Calculated properties

## Na3Cl2Br in P-6m2, hexagonal, neutral copper in an interstitial position, 24-atom cell
GGA-PBE results
computed maximum bandgap in the neighbourhood of the Fermi energy: 2.002 eV
computed occupied-unoccupied gap: 0.000 eV

## W2MoS3Se3 in Cm, monoclinic
PET-OMat-S+D3(BJ) (machine-learned potential) results
E_form: -0.78 eV per atom

## orthorhombic tridymite (SiO2) in C2221, orthorhombic, (110) surface plane, 13.2 Å film
GGA-PBE results
EA: 4.93 eV
expt.: SiO2 (phase not stated): electron affinity 0.9 eV

## Sn2S3Se, neutral Se vacancy in a sheet, 36-atom cell, from the pure elements
GGA-PBEsol results
formation energy: 1.39 eV

## Cu2O in Pn-3m
PET-OMAD-S (machine-learned potential) results
cell volume per atom: 12.6 Å^3/atom
expt.: volume 12.96 Å³/atom (diffraction)

## B2NAs in Pm, monoclinic
r²SCAN results
lattice constant a: 5.778 angstrom
lattice parameter b: 2.870 angstrom
lattice parameter c: 7.435 angstrom
β (conventional cell): 96.94 degrees

## Ga2NAs in R3m, (11-20) surface, 3.6 Å film
r²SCAN results
remark: doubtful: it includes the strain energy of another functional's geometry
surface energy: 0.22 J/m²

## NaLi2Sc3N3Cl3 in Cm, monoclinic
GGA-PBEsol results
one-third of the trace of the high-frequency dielectric tensor: 5.053
static refractive index n(0) averaged over directions: 2.248